Crystal	Space group	System	lab value	Method	Remark	Result
V2CoNiSi2	P-4m2	-	-	MACE-MPA-0 (machine-learned potential)	-	elastic constant C44 79.88 GPa; Poisson's ratio (Voigt–Reuss–Hill average) 0.331; aggregate compressional wave velocity V_P 7.074 km s⁻¹; aggregate shear-wave velocity V_S 3.558 km s⁻¹; θ_D from elastic constants 496.9 K
Cu2 O10 P2 U1	C2/m	-	-	r2SCAN	doubtful	m_e* 3.00 mₑ
KO	Cmce	+0.75% uniaxial strain along [100]	-	r2SCAN	-	direction-averaged hole mass m_h (harmonic mean) 4.022 mₑ; strain energy 0.125 meV/atom; stress along the uniaxial loading direction (positive for tension) 0.402 GPa
Sb5 Sc1 Y4	I4/m	-	-	MACE-MPA-0 (machine-learned potential)	-	lowest q = 0 optical phonon frequency ν_opt (minus sign if imaginary) 64.34 cm-1
GdCr2Ge2	I4/mmm	on the lattice of NpCr2Ge2	-	PBEsol	-	theoretical band-gap energy 0.00 eV
As1 Ge1 P1 Sn1 Zn1	P1	-1% biaxial strain in the (001) plane	-	r2SCAN	-	average volume per atom 21.6 Å³/atom
NbIr8	I4/mmm	-	-	BEEF-vdW	-	density of states within about 0.2 eV of the Fermi energy 0.890 states/eV per atom
InGaAlN3	I4mm	-	-	PET-MAD-S 1.6 (machine-learned potential)	-	modulus of rigidity (Hill average) 103.3 GPa; E_VRH 262.8 GPa; elastic constant C11 523.0 GPa; elastic constant C12 45.92 GPa; elastic constant C13 116.3 GPa; elastic constant C33 222.1 GPa
Mn1 O6 W1 Zn2	P1	spins parallel	-	PBEsol	-	net magnetization 0.50 μB per atom
B1 S1	P-3m1	-	-	PBEsol+D3	-	modulus of rigidity (Hill average) 43.73 GPa; E_VRH 106.5 GPa; elastic constant C11 314.7 GPa; elastic constant C12 38.93 GPa; elastic constant C13 11.43 GPa
La1 Pt1	P63/mmc	-	La1 Pt1 (Cmcm): formation enthalpy = -199 kJ/mol (298 K, high temperature calorimetry)	r2SCAN	-	heat of formation -1.23 eV atom⁻¹
Mo3 Te8 V1	Imm2	-	-	rev-vdW-DF2	-	density of states within about 0.4 eV of the Fermi energy 0.391 states/eV per atom
TiV2NiSi2	R-3m	-	-	vdW-DF-cx	doubtful: the average over energy may be far from the value at the Fermi level itself, and can even change the other way	density of states within about 0.2 eV of the Fermi energy 1.030 states/eV per atom
Lu1 O4 Ta1	Cmc21	-	-	PBEsol	-	m_e* 1.70 mₑ
C26H10N4	P-1	at 6 GPa	C26H10N4 (P-1) at ambient pressure: volume = 12.45 Å³/atom (100 K, diffraction)	r2SCAN+rVV10	doubtful: the cell isn't fully relaxed	average volume per atom 8.5 Å³/atom
Ag3 Co6 Ru1	P3m1	+3.6% uniaxial strain along [1-100]	-	r2SCAN	-	density of states within about 0.2 eV of the Fermi energy 0.736 states/eV per atom; spin polarization near the Fermi level -41.17 %; maximum atom-resolved spin moment 1.943 μB
Pb3BeS2Se2	R3m	-	-	mBEEF	doubtful: it includes the strain energy of another functional's geometry	heat of formation -0.37 eV atom⁻¹
PdCo3Au3In5	P3m1	-	-	LDA	-	net magnetization 0.17 μB per atom
Co5 Hg1	Cmmm	-	-	mBEEF	-	net magnetization 1.44 μB per atom
As2 Pd1 U1	P4/nmm	-	ordered moment = 1.69 μB (for U, 8.7 K, neutron diffraction)	LDA	-	density of states within about 0.2 eV of the Fermi energy 1.602 states/eV per atom; spin polarization near the Fermi level 75.97 %; maximum atom-resolved spin moment 1.147 μB
L12 Pt3Ga	-	-	-	HSE06	-	density of states within about 0.2 eV of the Fermi energy 0.508 states/eV per atom; ⟨v_F⟩ 4.841 10⁵ m/s
Cu2 Si1 Te3	Cc	-	-	HSE06	-	average distance from the Te site to its 4 nearest neighbors 2.576 Å
AgCNS	C2/c	+3% uniaxial strain along [100]	AgCNS (C2/c): band gap = 3.4 eV (powder, nanostructure, diffuse reflectance)	evGW0@r2SCAN	-	theoretical band-gap energy 3.92 eV
C2 F3 N1	P21/c	at 1.5 GPa	-	r2SCAN+D3(BJ)	-	a 4.241 Å; b-axis length 9.051 Å; cell parameter along the c axis 7.917 Å; crystallographic density D_x 2.079 g/cc; average distance from each atom to its closest neighbor 1.269 Å; first-shell ⟨d⟩ at the F site 1.330 Å